Computed values

Ir2HfIn in Fm-3m
functional: PBEsol
volume: 16.8 Å³ per atom

Cs₁₂Ag₅BiCuTa₅Te₂₄ in No. 22
functional: r²SCAN
net magnetic moment: 0.00 μB per atom

RbY4Ge5 in Cmcm, (010) surface
functional: PBEsol
surface energy: 0.07 J/m²

ordered Lu₆Zr₅Ge₀.₅Si₀.₅O₂₁ in No. 8
functional: r²SCAN
bulk modulus: 113 GPa

GaAsO₄ in No. 113
functional: r2SCAN+rVV10
density: 6.14 g/cm³
cohesive energy: 4.60 eV/atom
measured: GaAsO4 (hexagonal, P3121): density = 4.2 g/cm³

HfPt₅Sn (113) in No. 123
functional: LDA
work function: 5.30 eV

K3LiSi4 in P213
functional: HSE06
net magnetic moment: 0.00 μB per atom

YbHf₆O₁₀N₂ in No. 1
functional: r²SCAN
bulk modulus: 200 GPa

SnSbSe2S2 in P-3m1
functional: r2SCAN+rVV10
bulk modulus: 34 GPa

CaMgZnP₂ in No. 10
functional: HSE06 with spin-orbit coupling
excess of the least direct gap over the band gap by HSE06 with spin-orbit coupling: 0.16 eV
narrowing of HSE06's band gap by spin-orbit coupling: 0.01 eV

LiBaAl₃N₄ (100) in No. 2
functional: r2SCAN+rVV10
remark: may be polar
surface energy: 1.56 J/m²

pyrochlore Sc₂Si₂O₇ in No. 227, compare: structure
functional: RPBE
volume in RPBE: 9.54 Å³ per atom
formation energy in RPBE: -2.845 eV per atom
measured: Sc2Si2O7 (C2/m): volume = 11.47 Å³/atom (diffraction)

Ac₂GaVO₆ in No. 87
functional: HSE06
volume: 12.4 Å³ per atom

Mg₄N₂S in No. 227
functional: an optimally tuned hybrid (PBE-based)
calculated excess of the least direct gap over the band gap, by the optimally tuned hybrid: 0.00 eV
tuned share of exact exchange at short range: 25.3 %
spread of the Wannier function that it's tuned on: 1.58 Å²

Mg₂OsSi in No. 194
functional: r²SCAN
density: 6.58 g/cm³
energy above competing phases: 16 meV/atom
cohesive energy: 4.32 eV/atom
states at Fermi level: 0.58 per eV per atom

Y2Co3NiSi4 in P-4m2
functional: r²SCAN
volume: 14.6 Å³ per atom

ThZrO₄ in No. 15
functional: HSE06
calculated band gap: 5.99 eV

Ta3Re4Al in I4/mmm, (100) surface
functional: PBEsol
surface energy: 3.14 J/m²

La₃₂O₃₁Se₈S₁₆F in No. 25
functional: HSE06
calculated band gap: 1.83 eV

Mg₃IrO₆ in No. 206
functional: r²SCAN
bulk modulus: 149 GPa

TlRhO₃ in No. 62
functional: r²SCAN
formation energy: -0.85 eV per atom

BiTiSbO₆ in No. 149
functional: r2SCAN+rVV10
net magnetic moment: 0.00 μB per atom

SrZr₄C₄O in No. 129
functional: r²SCAN
formation energy: -1.30 eV per atom

ordered Hf₀.₅Ti₀.₅O₂ in No. 13
functional: r²SCAN
bulk modulus: 166 GPa
measured: Hf0.5Ti0.5O2 (columbite-type (alpha-PbO2), disordered cations, Pbcn): bulk modulus = 147 GPa (ceramic, 300 K, high-pressure x-ray diffraction)